With a Pourbaix diagram (r²SCAN, with tabulated energies of ions and oxides), we obtain for rhombohedral Ce3Y4O12 in R3, no. 146 (pH: 7) a Pourbaix decomposition energy at pH 7 and 1.23 V of 0.13 eV atom⁻¹, a mole fraction of constituent elements other than O and H leached or evolved as gas at 1.23 V, pH 7 of 57 % and a PBR based on oxygen-containing solid products (pH 7, 1.23 V) of 0.4. Calculations on NaOH in Pbcm (pH: 7) with a Pourbaix diagram (r²SCAN+rVV10, with tabulated energies of ions and oxides) yield a Pourbaix decomposition energy at pH 7 and 1.23 V of 0.39 eV atom⁻¹, a mole fraction of constituent elements other than O and H leached or evolved as gas at 1.23 V, pH 7 of 100 % and a PBR based on oxygen-containing solid products (pH 7, 1.23 V) of 0.0.